Computed values

Task: estimate the PBEsol result for Ge1 O3 Ti1 (P4mm, No. 99).
Answer: average volume per atom 12 A^3/atom

Task: estimate the MACE-MPA-0 (machine-learned potential) result for O6 Pt1 Se1 Sr2 (I4/m, No. 87) (remark: without LO-TO splitting).
Answer: highest Γ-point phonon frequency 521 1/cm

Q: What does SevenNet-l3i5 (machine-learned potential) give for hafnium(IV) nitride (I-43d, No. 220)?
A: The average volume per atom is 16 A^3/atom.

Task: estimate the PBE result for an ultrathin sheet of Hf1 S1 Se1.
Answer: softest optical mode frequency at q = 0 (negative if unstable) 106.3 1/cm

Q: What does PBE give for KLaTi2O6 (P4/mmm)?
A: The average volume per atom is 12 A^3/atom.

Task: estimate the LAK result for rhodium.
Answer: average volume per atom 15 A^3/atom
Experimentally, it has a volume of 13.75 Å³/atom (diffraction).

Q: What does rev-vdW-DF2 give for Al1 B2 N4 Y1 (P-6m2, No. 187)?
A: The average volume per atom is 12 A^3/atom.

Task: estimate the r²SCAN+D3(BJ) result for Hf2 S3 Se3 Ti1 (Cm, No. 8) (+0.75% isotropic strain within the (001) plane).
Answer: cell length a 18.95 angstrom, length of lattice vector b 3.647 angstrom, cell length c 5.971 angstrom, density 5.939 g cm⁻³, average nearest-neighbour interatomic distance 2.528 angstrom and min. Hf–1NN distance 2.529 angstrom

Task: estimate the r²SCAN+rVV10 result for ordered Sc0.5Al0.5N (I-42d, No. 122).
Answer: average volume per atom 12 A^3/atom

Q: What does PBEsol give for Sc2Ti2O7 (C2/m) (-0.75% biaxial strain in the (010) plane)?
A: The average volume per atom is 13 A^3/atom.

Q: What does GLLB-SC give for alumina (R3m, No. 160)?
A: The me* is 0.42 m_e.

Task: estimate the PBEsol result for an ultrathin sheet of Hf1 S4 W1.
Answer: work function Φ 6.1 eV

Task: estimate the revTPSS result for O4 Ta1 V1 (I41md, No. 109) (+2% isotropic strain within the (001) plane) (remark: doubtful: so small a gap may close between the k-points).
Answer: theoretical band gap 0.1 eV

Task: estimate the PBEsol result for B1 Ge2 Ta1 (R3m, No. 160).
Answer: average volume per atom 15 A^3/atom

Q: What does PBEsol give for ordered Sc0.5In0.25Al0.25N (Pmmm, No. 47) (under 5 GPa) (remark: without LO-TO splitting)?
A: The highest Γ-point phonon frequency is 669 1/cm.

Task: estimate the PET-MAD-S 1.6 (machine-learned potential) result for Li2AgPd (Fm-3m).
Answer: softest optical mode frequency at q = 0 (negative if unstable) 115.5 1/cm

Q: What does r²SCAN give for Ag1 Er1 Ni4 (F-43m, No. 216) (-1% isotropic strain within the (001) plane)?
A: The theoretical band gap is 0.0 eV.

Task: estimate the PET-OMat-S (machine-learned potential) result for Al8C4S3O (R3m) (+1.5% biaxial strain in the (0001) plane, other dimensions held).
Answer: E_strained − E_unstrained 6.284 meV/atom and half-trace of the in-plane stress tensor (compression negative) 4.295 GPa

Task: estimate the PBE result for lutetium nickel borocarbide (I4/mmm, No. 139).
Answer: D(E) averaged from about 0.2 eV below to about 0.2 eV above EF 0.496 states/eV per atom

Q: What does vdW-DF-cx give for As2 Mg3 P2 Sb2 (Cmm2, No. 35) (+1% strain applied along the [010] axis)?
A: The D(E) averaged from about 0.2 eV below to about 0.2 eV above EF is 0.231 states/eV per atom.

Task: estimate the PBEsol result for Ra2SrP2O8 (R-3m).
Answer: average volume per atom 15 A^3/atom

Q: What does optB86b-vdW give for ordered Hf0.5Ti0.5 (Cm, No. 8)?
A: The D(E) averaged from about 0.2 eV below to about 0.2 eV above EF is 1.039 states/eV per atom.

Q: What does PBE give for Fe6 Pd1 Pt1 (P4/mmm, No. 123) (remark: doubtful: it includes the strain energy of another functional's geometry)?
A: The ΔEf is 0.0 eV atom⁻¹.

Task: estimate the PET-OMat-S+D3(BJ) (machine-learned potential) result for B2NP (P-6m2) (at 4 GPa).
Answer: average volume per atom 12 A^3/atom